Within DFT-PBEsol, trigonal Mn3Cu3PSb2 (#156) is found to have a net magnetization of 1.42 μB/atom.
Within LAK, RuCoNi2 (R-3m) is found to have a net magnetization of 1.04 μB/atom.
Within WC, tetragonal VTiO4 (#119) (I-4m2 symmetry prior to optimization) is found to have a net magnetization of 0.16 μB/atom.
Within DFT-PBE, tetragonal Fe4ScSi2 (#136) is found to have a net magnetization of 0.56 μB/atom.
hexagonal Mn2TaB6 (#191) was studied in DFT-PBEsol, where its net magnetization equals 0.36 μB/atom.
Within DFT-r2SCAN, monoclinic SnMoZr2Te8 (#10) is found to have a net magnetization of 0.13 μB/atom.
Within rev-vdW-DF2, MnSnS3 (R3m) is found to have a net magnetization of 0.55 μB/atom.
Within DFT (LDA), hexagonal TeMoN2Br2 (#187) (remark: doubtful) is found to have a net magnetization of 0.00 μB/atom.
HfCoNiSi2 (I-4m2) (+0.75% shear strain between [100] and [001]) was studied in DFT-PBEsol, where its net magnetization equals 0.09 μB/atom.
Within RPBE, trigonal Ni2Co4Fe3Si3 (#164) is found to have a net magnetization of 1.16 μB/atom.
tetragonal FeNi (#99) was studied in PW91, where its net magnetization equals 1.59 μB/atom. Experiment gives Fe0.5Ni0.5 (alloy, Fm-3m) a saturation moment per atom of 1.65 μB (magnetisation).
Within DFT-PBE, monoclinic Cr3KO8 (#12) (uniaxial strain ∥ [001]: -1%) is found to have a net magnetization of 0.25 μB/atom.